First-principles data

formula, symmetry, case, method, remark, result, experiment
Sr3CaN2Br2, R-3m, -, PBEsol, -, bulk modulus 56 GPa, -
BeTe, Fm-3m, -, MS1, -, density of states within about 0.2 eV of the Fermi level 0.298 states/eV per atom; mean Fermi velocity 7.262 10⁵ m/s; energy relative to the zinc blende structure 578.3 meV/atom, -
SnSiO4, Cmmm, P = 5 GPa, PBEsol, -, lowest optical phonon at the zone centre (negative if imaginary) 120.8 cm⁻¹; mean lattice thermal conductivity at 300 K 35.49 W/(m K); mean lattice thermal conductivity at 300 K with a single isotope of each element 37.02 W/(m K), -
FrYSe2, R-3m, -, r2SCAN, -, density 5.832 g/cm³; mean distance to the nearest neighbour 3.093 Å; lattice constant a 4.259 Å; lattice constant c 25.56 Å; mean distance from the Y site to its 6 nearest neighbours 2.903 Å, -
Hf2ZrCN2, P3m1, "+3% uniaxial strain along [11-20], other dimensions held", HSE12s, -, "density of states within about 0.2 eV of the Fermi level 0.231 states/eV per atom; energy relative to the unstrained cell 16.63 meV/atom; uniaxial stress, positive in tension 14.02 GPa", -
CO2, R-3m, P = 1.5 GPa, QSGW, -, calculated band gap 11.96 eV, -
NbNiGe, F-43m, -, PBEsol, -, formation energy -0.33 eV/atom, -
La2RhAuC, P4/mmm, -, r²SCAN+D3(BJ)+SOC, -, volume 21.8 Å³/atom, -
Pb2GeSe2Te, P3m1, -, CAM-B3LYP, doubtful: it relaxed to a cell whose proportions differ from the given one's by over 8%, volume 31.7 Å³/atom, -
Na3TeO3F3, R3, -, r²SCAN+D4, -, lowest optical phonon at the zone centre (negative if imaginary) 134.3 cm⁻¹; mean electronic relative permittivity 2.368; long-wavelength refractive index (mean over directions) 1.539; birefringence (extraordinary less ordinary index) -0.019, -
Ti3Bi2, R-3m, -, LDA, -, calculated band gap 0.00 eV, -
InGa6As5Sb2, Imm2, -, r2SCAN, -, longest distance from Ga to its first shell of neighbours 2.612 Å, -
AgCuCdSiSe4, I-4, on the lattice of AgCuZnSiSe4, PBEsol, without LO-TO splitting, highest zone-center phonon frequency 429 cm-1, -
B2 RhAl, -, -, rev-vdW-DF2, -, density of states within about 0.2 eV of the Fermi level 0.309 states/eV per atom; mean Fermi velocity 5.210 10⁵ m/s, -
SrMg2P2, I4/mmm, -, MACE-MPA-0 (machine-learned potential), -, formation energy -0.83 eV/atom, -
Sr3CaS4, Pm-3m, -, MACE-MPA-0 (machine-learned potential), -, formation energy -2.14 eV/atom, -
Ga3Al2P3As2, R3m, -, AM05, doubtful: it includes the strain energy of another functional's geometry, formation energy -0.41 eV/atom, -
ScCu3Ga2O6, P-3m1, -, HSE06, -, calculated smallest direct gap 3.632 eV, -
Sr2SiO4, I4/mmm, -, PBEsol, -, lowest optical phonon at the zone centre (negative if imaginary) 146.2 cm⁻¹; mean electronic relative permittivity 3.851; long-wavelength refractive index (mean over directions) 1.962; birefringence (extraordinary less ordinary index) -0.011, "Sr2SiO4 (P21/c): refractive index 1.752 (at 656 nm, greatest principal value, dispersion immersion method)"
Pt2CuAl, Pmmm, -, PBEsol, -, formation energy -0.69 eV/atom, -
Ag2MgSiO4, C2/m, -, TM, -, volume 11.2 Å³/atom, -
Cd3Hg2Zn3S8, P3m1, at 4.5 GPa, HSE06, -, lattice constant a 3.942 Å; lattice constant c 26.23 Å; density 5.604 g/cm³; mean distance to the nearest neighbour 2.397 Å; shortest distance from Zn to its first shell of neighbours 2.298 Å; longest distance from Zn to its first shell of neighbours 2.377 Å, -
FrPtH2, Cmcm, -, r²SCAN-L, -, volume 23.1 Å³/atom, -
Y3Au2, Cmmm, -, r2SCAN, -, density 8.220 g/cm³; mean distance to the nearest neighbour 2.965 Å; lattice constant a 4.651 Å; lattice constant b 15.18 Å; lattice constant c 3.779 Å; mean distance from the Au site to its 9 nearest neighbours 3.014 Å, -